Simulation summary

With PBEsol+D3(BJ), we obtain for InGa3Te2Se2 [P3m1] (+2% biaxial strain in the (0001) plane) a volume of 27.2 Å³/atom.
Calculations on Na2TaNbO6 [R3] with PBE yield a mean electron effective mass of 0.64 m_e.
With HSE06@PBE, we obtain for KYSi2O6 [P4/mmm] (at 4 GPa) a calculated band gap of 5.74 eV.
Calculations on zinc-blende CdTe [F-43m] (+1% uniaxial strain along [111], other dimensions held) with PET-OMAD-S+D3(BJ) (machine-learned potential) (remark: without LO-TO splitting) yield a highest zone-center phonon frequency of 151 cm-1. Measurements on unstrained CdTe (F-43m) find a highest zone-centre phonon of 141 cm⁻¹ (Raman scattering).
Calculations on TiNbO4 [I-4m2] (+2.4% biaxial strain in the (001) plane) with RPBE yield a density of states within about 0.2 eV of the Fermi level of 0.552 states/eV per atom, a spin polarisation near the Fermi level of 69.40 % and a largest spin moment on one atom of 0.457 μB.
With PET-OMAD-S (machine-learned potential), we obtain for In2GaN2As [P3m1] (+2% uniaxial strain along [0001]) an energy relative to the unstrained cell of 2.710 meV/atom and a uniaxial stress, positive in tension of 2.436 GPa.
With PBE, we obtain for Ba2Fe4P3As [Amm2] a calculated gap between filled and empty bands at the mesh's k-points, which can be wider than the band gap (0 if under 0.1 eV) of 0.00 eV.
Calculations on VW [Cmmm] (-1% biaxial strain in the (001) plane) with MACE-MPA-0 (machine-learned potential) yield a volume of 14.8 Å³/atom.
With revPBE, we obtain for Sc2YN3 [C2/m] (remark: doubtful: it includes the strain energy of another functional's geometry) a formation energy of -1.65 eV/atom.
With PBE, we obtain for PdNiGeSi [Pmn2_1] (+0.5% biaxial strain in the (100) plane) a volume of 14.5 Å³/atom.
With rev-vdW-DF2, we obtain for ReWS2Se2 [P-6m2] a volume of 19.0 Å³/atom.
With PET-OMat-S (machine-learned potential), we obtain for NbMoO5 [I4mm] (at 5 GPa) a volume of 18.0 Å³/atom.
With PBEsol+D3, we obtain for Mg2ZnO3 [P-3m1] a mean electron effective mass of 0.31 m_e.
Calculations on indium monotelluride [C2/m] with PBE+D3(BJ) (remark: doubtful: the gap is so narrow that the bands may be crossed or inverted) yield a calculated band gap of 0.09 eV. In experiments on InTe (I4/mcm), the band gap is 0.22 eV (polycrystal, optical absorption).
With LDA, we obtain for VSnSe4 [P3m1] a net magnetic moment of 0.18 μB/atom.
Calculations on Sn4C3Ge [P3m1] (+1.5% uniaxial strain along [0001]) with rev-vdW-DF2 yield a density of states within about 0.2 eV of the Fermi level of 0.267 states/eV per atom.
With PBE, we obtain for HfTa2V4N7 [C2/m] a density of states within about 0.4 eV of the Fermi level of 0.521 states/eV per atom.
With PBEsol, we obtain for Re3Fe3Ni2 [Amm2] (on the lattice of Re3Fe3Pt2) (remark: doubtful) a net magnetic moment of 0.61 μB/atom.
Calculations on an ultrathin sheet of tungsten diselenide with HSEsol yield an ionization energy of 5.60 eV.
Calculations on CaGaGeH [P3m1] with PBE yield a mean electron effective mass of 0.21 m_e.
With PBEsol, we obtain for WMo2Si6 [C222] (-4.5% biaxial strain in the (001) plane) a volume of 12.5 Å³/atom.
With PBE+D3(BJ), we obtain for GaSbSe2Te [R3m] a lowest optical phonon at the zone centre (negative if imaginary) of 39.59 cm⁻¹.
With PBEsol, we obtain for ZnSc2O4 [Fd-3m] a volume of 11.7 Å³/atom.
Calculations on NbMo3S4Se4 [Pm] with LDA (remark: doubtful) yield a density of states within about 0.4 eV of the Fermi level of 0.250 states/eV per atom.